With PBEsol, we obtain for CaCdNb4O12 (space group C2/m) a CBM effective mass of 1.47 m₀. Calculations on a (11-20) film of Ti6GaN (film thickness ~12 Å, plane indexed on the ordered lattice) with r²SCAN yield an electron work function of 3.7 eV. Calculations on monoclinic ordered Ge1.5Si1.5C (space group Pm, No. 6) with PBEsol yield a spectral reflectance at 589 nm of 40.70 %, a refractive index at 589 nm of 4.226, a 589 nm extinction coefficient of 1.093, a refractive index at 193 nm of 1.223 and a 193 nm extinction coefficient of 2.770. Calculations on a (11-20)-oriented surface of trigonal CeAl2Ge2 (space group P-3m1, No. 164) (8.5 Å thin film) with MACE-MPA-0 (machine-learned potential) yield a specific surface energy of 0.8 J/m². Calculations on rhombohedral ordered AlP0.5Sb0.5 (space group R3m, No. 160) with r2SCAN+D3(BJ)-ATM+SOC yield a computed band gap of 0.5 eV. With WC, we obtain for trigonal BaYPt2P2 (space group P-3m1, No. 164) (remark: doubtful: it includes the strain energy of another functional's geometry) an E_form of -1.3 eV atom⁻¹. With r²SCAN, we obtain for the (001) surface of RbTiSe2 (space group C2/c) (5.5 Å film) an IP of 4.4 eV. Calculations on Cl substituting for P in chalcopyrite CdSnP2 (space group I-42d) (1 in 16) with HSE06 yield a computed maximum gap around the Fermi energy of 0.926 eV and a computed occupied-unoccupied gap of 0.926 eV. In experiments on undoped CdSnP2 (I-42d), the band gap is 1.17 eV. With r2SCAN+D3(BJ), we obtain for Pt2SeSO8 (space group Amm2) a cell volume per atom of 12 Å³ per atom. With PBEsol, we obtain for neutral Va_Pt in tetragonal Hf2PtSi2 (space group P4/mbm, No. 127) (vs. pure elements, 40 atoms/cell) a formation energy E_f of 3.5 eV. With LDA, we obtain for tetragonal K2MnI2Cl4 (space group I4/mmm, No. 139) (remark: doubtful: it includes the strain energy of another functional's geometry) an E_form of -1.4 eV atom⁻¹. With PBEsol, we obtain for Ta_V in AlB2-type vanadium diboride (1 out of 8) a ΔE_sub of 0.5 eV. Calculations on a (100)-oriented surface of tetragonal Ca2Pd2Bi (space group P4/mbm, No. 127) (3.9 Å thin film) with r2SCAN+rVV10+SOC yield an electronic density of states near the Fermi level (within about 0.2 eV) of 0.513 states/eV per atom. Calculations on a (110)-oriented surface of orthorhombic ordered AlAs0.5Sb0.5 (space group Amm2, No. 38) (7.7 Å thin film) with N12-SX yield an electron work function of 4.3 eV. Calculations on Cl_Se in monoclinic PtPdTe2Se2 (space group P21/c, No. 14) (1 out of 8) with rVV10 (remark: doubtful) yield a ΔE_sub of -0.5 eV. Calculations on Se_Sb in orthorhombic ordered Ga0.5Al0.5Sb (space group C222, No. 21) (1 out of 16) with r²SCAN (remark: doubtful: the cells may differ in a second way, such as a distortion that only some of them made, so their differences needn't come from the stated change) yield a unit-cell edge length a of 3.249 Å, a doped-site bond distance d_avg, averaged over the 6 nearest neighbours of 2.994 Å and a ΔV_atom/V_atom of 0.329 %. With PET-OMAD-S (machine-learned potential), we obtain for orthorhombic BaMgAuGa2 (space group Imm2, No. 44) a bulk modulus B_0 of 53 GPa. With r²SCAN, we obtain for C_B in tetragonal Sc2FeIr5B2 (space group P4/mbm, No. 127) (1 out of 8) a ΔE_sub of 2.5 eV. Calculations on a (100)-oriented surface of orthorhombic Co3NiSiGe (space group Pmn21, No. 31) (7.4 Å thin film) with SOGGA yield an electronic density of states near the Fermi level (within about 0.2 eV) of 1.033 states/eV per atom, a near-E_F spin polarization of -45.02 % and a maximum local spin moment of 1.206 Bohr magnetons. Calculations on orthorhombic NiGe (space group Pnma) with vdW-DF-cx yield an electronic density of states near the Fermi level (within about 0.4 eV) of 0.328 states/eV per atom. With HSEsol, we obtain for the (010) surface of TiW3 (space group Immm) (8.9 Å film) an electron work function of 4.9 eV. Calculations on triclinic CuZn2P2O8 (space group P-1, No. 2) with HSE06 yield a unit-cell edge length a of 4.880 Å, a unit-cell edge length b of 5.234 Å, a c lattice constant of 6.534 Å, a crystallographic density D_x of 4.361 g cm⁻³, an average nearest-neighbor distance ⟨d_NN⟩ of 1.630 Å and a minimum interatomic distance of 1.514 Å. With PBEsol, we obtain for TiMoC2 (space group R-3m) an E_form of -0.5 eV atom⁻¹. With PBEsol, we obtain for neutral Sb_Pd in tetragonal LaPdNiSb2 (space group P4/nmm, No. 129) (30-atom supercell) an electronic density of states near the Fermi level (within about 0.4 eV) of 0.425 states/eV per atom.